Simulation summary

With PBEsol, we obtain for the (100) face of Ca2Pd2In3 in #12 (thickness t = 9.5 Å) a work function of 3.4 eV.
With HSE06, we obtain for Ni substituting for Mo (site 1 of 2) in β′-MoO3 in P21/c (1 in 8) a calculated widest gap near the Fermi level of 1.953 eV, a calculated gap between filled and empty levels of 1.953 eV, a net spin moment of the cell of 2 μB and a largest spin moment on one atom of 0.956 μB. Experiment gives undoped MoO3 (Pnma) a band gap of 2.8 eV (powder, diffuse reflectance).
Calculations on K2PtC6N6 in #162 with HSE06 yield a calculated widest gap near the Fermi level of 7.325 eV and a calculated gap between filled and empty levels of 7.325 eV.
Calculations on NiPd3Pt4Bi8 in #164 with PET-OMat-S (machine-learned potential) yield an elastic constant C44 of 28.89 GPa, a highest zone-centre vibration of the computed cell of 173.6 cm⁻¹, an energy of mixing from NiPtBi2 and PdPtBi2 in the P-3m1 structure of 7.292 meV/atom, a Poisson's ratio (Hill average) of 0.379, a longitudinal speed of sound in a polycrystal of 3.122 km/s and a transverse speed of sound in a polycrystal of 1.379 km/s.
With HSE06, we obtain for the (100) face of LaRh4Ge2 in #136 (thickness t = 11.6 Å) a work function of 4.5 eV.
With vdW-DF3-opt1, we obtain for Cs2AgPbBr6 in #87 a density of states within about 0.4 eV of the Fermi level of 0.181 states/eV per atom.
With PBEsol+U, we obtain for Cs2UO4 in I4/mmm a calculated widest gap near the Fermi level of 2.585 eV and a calculated gap between filled and empty levels of 2.585 eV.
Calculations on the (11-20) face of RuTlF6 in #166 (thickness t = 3.9 Å) with r2SCAN yield a net magnetic moment of 0.4 μB per atom.